When RhPt5 (P2/m) is calculated with HISS, the V/N is 15 Å3/atom.
In the lab, Sr2CuO3 (Immm) shows a volume of 14.54 Å³/atom (diffraction). When Sr2CuO3 (Immm) is calculated with PET-OMAD-S (machine-learned potential), the V/N is 14 Å3/atom.
When SrSnO3 (Cmcm) is calculated with r2SCAN+D3(BJ)-ATM, the E_f is -2.5 eV/atom.
We ran vdW-DF-cx on ScInN2 (R3m) and found that its θ_D from elastic constants is 385.9 K.